First-principles data

Task: estimate the GW (G0W0 from r2SCAN) result for PbBiO2Cl (Cmcm).
Answer: calculated smallest direct gap 3.51 eV, VBM quasiparticle weight Z 0.77, quasiparticle weight at the conduction band minimum 0.83, calculated band gap in the presence of spin-orbit coupling 3.30 eV and calculated minimum vertical band gap in the presence of SOC 3.34 eV
Experiment gives it an optical gap of 2.45 eV (at an unstated temperature, by diffuse reflectance, on a powder).

Q: What does DFT (r2SCAN) give for Cr4TiZr (F-43m)?
A: The absolute value of the nuclear quadrupole coupling constant of titanium is 7.90 MHz, the highest Ti NQR frequency is 1.68 MHz, the EFG V_zz (Cr) is -1.63 ×10²¹ V/m², the electric field gradient asymmetry η at the chromium nucleus is 0.64, the absolute value of the nuclear quadrupole coupling constant of chromium is 5.90 MHz and the highest Cr NQR frequency is 3.14 MHz.